the Cu-In compound Cu₂In [Cmcm] (at 8 GPa) was studied in WC, where its volume equals 14 Å³ per atom.

Within r2SCAN meta-GGA, the Ru-Ag-Cu compound Ru₂AgCu₃ [Amm2] (at 3 GPa) is found to have a density of states within about 0.2 eV of the Fermi level of 1.108 states/eV per atom.

Tl [P63/mmc] was studied in GGA-PBEsol, where its volume equals 29 Å³ per atom. As measured, it has a volume of 28.04 Å³/atom (5 K, diffraction).

Within r2SCAN meta-GGA, ilmenite-type sodium niobate [R3̄] ((0001) in-plane biaxial strain of -1%) is found to have a lattice constant a of 5.289 Å, a lattice constant c of 15.64 Å, a density of 4.309 g/cm³, a mean distance to the nearest neighbour of 1.976 Å, a shortest distance from O to its first shell of neighbours of 1.886 Å and a longest distance from O to its first shell of neighbours of 1.886 Å. In the lab, unstrained NaNbO3 (R-3) shows a = 5.335, c = 15.611 Å (powder, Powder X-ray Rietveld refinement). In the lab, unstrained NaNbO3 (orthorhombic, Pbcm) shows a density of 4.55 g/cm³.

molybdenum zirconium selenide (Mo₃ZrSe₈) [P3̄m1] was studied in r2SCAN meta-GGA, where its density of states within about 0.4 eV of the Fermi level equals 0.551 states/eV per atom.

titanium zinc antimonide (TiZn₂Sb) [I4̄m2] (cell parameters taken from ZrZn₂Sb) was studied in PBEsol+SOC, where its theoretical band gap equals 0.0 eV.

Within HSE06 hybrid DFT, SrSbNO₂ [Ima2] is found to have a theoretical smallest direct gap of 1.558 eV.

Ag4Hg2Si2Te5Se3 [P1] was studied in GGA-PBEsol, where its electron effective mass equals 0.10 electron masses.

CaZrB4 [P6/mmm] was studied in optB88-vdW, where its theoretical band gap equals 0.0 eV.

Within BEEF-vdW, Ti4SiC2S [P-6m2] is found to have a density of states within about 0.2 eV of the Fermi level of 0.379 states/eV per atom.

Within r²SCAN+rVV10, MgBiSbF12 [P1] (-1.5% biaxial strain in the (001) plane) is found to have a theoretical smallest direct gap of 3.492 eV.

Within GGA-PBEsol, YAsV₂O₈ [I4̄m2] is found to have a formation energy of -2.4 eV per atom.